{"formula": "(11-20)-oriented Fe2Si surface", "sg": "P-3m1", "case": "7.8 Å thick", "xc": "PBEsol", "computed band gap [eV]": 0.00}
{"formula": "Ba2Sr7", "case": "(10-11)-cut slab, slab thickness ca. 10 Å, Miller indices {811} referred to the underlying cubic lattice", "xc": "r²SCAN", "work function [eV]": 2.48}
{"formula": "AgBS2", "sg": "R3c", "case": "Sb dopant on a S site (4-fold site), on 1 of 12 sublattice sites", "xc": "LDA", "remark": "doubtful: it includes the strain energy of another functional's geometry", "substitution energy [eV]": 2.63}
{"formula": "(110)-oriented NbRh2Al3 surface", "sg": "P4/mmm", "case": "8.3 Å thick", "xc": "HSEsol+SOC", "remark": "doubtful: it includes the strain energy of another functional's geometry", "surface energy [J/m²]": 2.25}
{"formula": "ordered Cd0.25Zn0.75O", "sg": "P-43m", "xc": "HSE06", "computed widest gap near the Fermi level [eV]": 1.888, "computed gap between filled and empty levels [eV]": 1.888, "observed": "Cd0.25Zn0.75O (alloy, P63mc): band gap = 2.46 eV (film, near-band-edge luminescence)"}
{"formula": "Hf2AlSi2", "sg": "Immm", "case": "neutral vacant Al site, 30-atom host supercell, chemical potentials taken from the elemental phases", "xc": "PET-MAD-S 1.6 (machine-learned potential)", "defect formation energy [eV]": 0.69}
{"formula": "Ga4Al4N7P", "sg": "Cm", "case": "neutral P interstitial, 32-atom host supercell, chemical potentials taken from the elemental phases", "xc": "TM", "remark": "doubtful: it includes the strain energy of another functional's geometry", "defect formation energy [eV]": 4.69}
{"formula": "TiO", "sg": "P-62m", "case": "Gd dopant on a Ti site (6-fold site), on 1 of 18 sublattice sites", "xc": "PBEsol", "lattice constant a [Å]": 5.001, "lattice constant c [Å]": 2.877, "mean distance from the doped site to its 6 nearest neighbours [Å]": 2.237, "change in volume per atom [%]": 3.194}
{"formula": "(100)-oriented HfCo2B2 surface", "sg": "I4/mmm", "case": "6.8 Å thick", "xc": "LDA", "remark": "doubtful: it includes the strain energy of another functional's geometry", "surface energy [J/m²]": 3.72}
{"formula": "ordered Sc0.5Al0.5N", "sg": "P2/m", "case": "neutral interstitial H, 24-atom host supercell, chemical potentials taken from the elemental phases", "xc": "r²SCAN-L", "remark": "doubtful: it includes the strain energy of another functional's geometry", "defect formation energy [eV]": 2.12}
{"formula": "(11-20)-oriented Zr2AlN surface", "sg": "R-3m", "case": "8.0 Å thick", "xc": "r²SCAN", "density of states within about 0.2 eV of the Fermi level [states/eV per atom]": 0.513}
{"formula": "MoPAs", "sg": "C2/m", "case": "Te dopant on a P site, on 1 of 12 sublattice sites", "xc": "r²SCAN+SOC", "density of states within about 0.4 eV of the Fermi level [states/eV per atom]": 0.317}
{"formula": "MoRu4Al3", "sg": "I4/mmm", "case": "Ag substituting for Ru, 1 in 16", "xc": "SG4", "density of states within about 0.4 eV of the Fermi level [states/eV per atom]": 0.343}
{"formula": "MnFe4Co", "sg": "P3m1", "xc": "SevenNet-0 (machine-learned potential)", "volume [Å³ per atom]": 11.3}
{"formula": "(100)-oriented Hf5CN4 surface", "sg": "C2/m", "case": "4.6 Å thick", "xc": "r²SCAN", "surface energy [J/m²]": 2.76}
{"formula": "cubic Hf3N4", "case": "Mn dopant on a Hf site, doped with 16.7% manganese", "xc": "PBEsol", "computed widest gap near the Fermi level [eV]": 0.457, "computed gap between filled and empty levels [eV]": 0.457, "observed": "undoped Hf3N4 (I-43d): band gap = 2.05 eV (soft X-ray absorption and emission spectroscopy)"}
{"formula": "Cd4Zn4SSe7", "sg": "P3m1", "case": "neutral Se vacancy (site 7 of 7), 48-atom cell, from the pure elements", "xc": "r²SCAN+D3(BJ)-ATM", "defect formation energy [eV]": 3.86}
{"formula": "BaSrIrBiO6", "sg": "P1", "xc": "r²SCAN", "density of states within about 0.4 eV of the Fermi level [states/eV per atom]": 0.320, "spin polarisation near the Fermi level [%]": -83.74, "shear modulus (Hill average) [GPa]": 32.21, "Young's modulus (Hill average) [GPa]": 89.50, "highest zone-centre vibration of the computed cell [cm⁻¹]": 668.3, "largest spin moment on one atom [μB]": 0.961}
{"formula": "(010)-oriented Hf2CuGe surface", "sg": "P2_1/m", "case": "11.2 Å thick", "xc": "PBEsol", "work function [eV]": 3.89}
{"formula": "NiPS", "sg": "Pca2_1", "xc": "MACE-MPA-0 (machine-learned potential)", "remark": "without LO-TO splitting", "top optical phonon [cm⁻¹]": 377}
{"formula": "SrS2O6", "sg": "R3", "case": "two-dimensional (2D) nanosheet, 4-layer", "xc": "SevenNet-0+D3(BJ) (machine-learned potential)", "cleavage energy [J/m²]": 0.11}
{"formula": "InGaNSb", "sg": "Pmn21", "case": "Si substituting for N, 1 in 8", "xc": "r²SCAN", "lattice constant a [Å]": 3.894, "lattice constant b [Å]": 6.931, "lattice constant c [Å]": 6.494, "mean distance from the doped site to its nearest neighbour [Å]": 2.312, "change in volume per atom [%]": 3.274}
{"formula": "CdAs2", "sg": "I4122", "case": "Mn substituting for As, 1 in 16", "xc": "r²SCAN", "net spin moment of the cell [μB]": 4, "largest spin moment on one atom [μB]": 3.923}
{"formula": "Zn2InPN4", "sg": "Pmn2_1", "case": "Hg dopant on a Zn site, on 1 of 8 sublattice sites", "xc": "LDA", "computed widest gap near the Fermi level [eV]": 1.144, "computed gap between filled and empty levels [eV]": 1.144}